First-principles data

Task: estimate the PBEsol result for tetragonal dicobalt boride (space group I4/mcm).
Answer: volume 8 Å³ per atom
As measured, it has a volume of 8.85 Å³/atom (diffraction).

Task: estimate the PBE0 result for Heusler LiPd2Ge (space group Fm-3m).
Answer: energy of formation -0.7 eV per atom

Task: estimate the G0W0@r²SCAN result for orthorhombic Cs2 Mg1 Se8 Sn3 (space group P212121) (using the r2SCAN-rVV10 relaxed structure).
Answer: computed band gap 2.7 eV
In the lab, it shows a band gap of 1.92 eV (orthorhombic).

Task: estimate the r²SCAN+rVV10 result for rhombohedral nickel orthotellurate (space group R3).
Answer: volume 10 Å³ per atom
In the lab, Ni3TeO6 (R3) shows a volume of 10.37 Å³/atom (292 K, diffraction).